Simulation summary

| Compound | Space group | Case | lab value | Theory | Remark | Result |
|---|---|---|---|---|---|---|
| RuGaCl6 | R-3 | - | - | HSE03 | - | magnetic moment per atom 0.12 μB/atom |
| HgCd3S4 | No. 160 | - | - | Stillinger-Weber (force field) | - | average volume per atom 24.9 Å³ per atom |
| hcp Cd | No. 194 | - | band gap 0 eV (a metal, no gap) | DFT-r2SCAN | - | calculated bandgap 0.00 eV |
| Pt2NiAg3 | C2/m | - | - | DFT-r2SCAN | - | Θ_D (elastic) 260.9 K |
| LaOBr | No. 129 | - | volume 21.07 Å³/atom (diffraction) | HSE06+D3 | - | average volume per atom 21.3 Å³ per atom |
| TaS2 | No. 14 | - | TaS2 (Fmm2): volume 35.06 Å³/atom (diffraction) | MS0 | - | average volume per atom 20.3 Å³ per atom |
| UFe4Al | No. 216 | - | - | rVV10 | doubtful | magnetic moment per atom 0.75 μB/atom |
| Cd4HgS4Te | No. 8 | +1.6% biaxial strain in (001), no Poisson relaxation | - | DFT-r2SCAN | - | calculated bandgap 0.51 eV |
| VMnFeMg | F-43m | - | - | MS-PBEl | doubtful | magnetic moment per atom 0.97 μB/atom |
| BaSrSbBr | No. 160 | - | - | DFT-r2SCAN | - | Θ_D (elastic) 164.3 K |
| Ti3NbC2N2 | No. 166 | at a pressure of 9 GPa | - | SOGGA | - | average volume per atom 9.6 Å³ per atom |
| tetrataenite (FeNi) | - | at a pressure of 8 GPa | Fe0.5Ni0.5 (alloy, Fm-3m) at ambient pressure: saturation moment per atom 1.56 μB (single crystal, 300 K, disordered, volume magnetization) | WC | - | magnetic moment per atom 1.51 μB/atom |
| RbNa2Bi | No. 59 | - | - | DFT-r2SCAN | - | K_0 12 GPa |
| UFeS3 | Cmcm | +1.6% uniaxial strain along [001] | - | SevenNet-l3i5 (machine-learned potential) | - | elastic strain energy 1.418 meV atom⁻¹; uniaxial stress (+ tensile, − compressive) 1.658 GPa |
| Mo3Ru3Ga2 | No. 160 | +3% biaxial strain in (0001), no Poisson relaxation | - | DFT-HSE06 | - | calculated bandgap 0.00 eV |
| LaRuN2 | No. 152 | - | - | MACE-MPA-0 (machine-learned potential) | - | formation energy from the elements -0.62 eV/atom |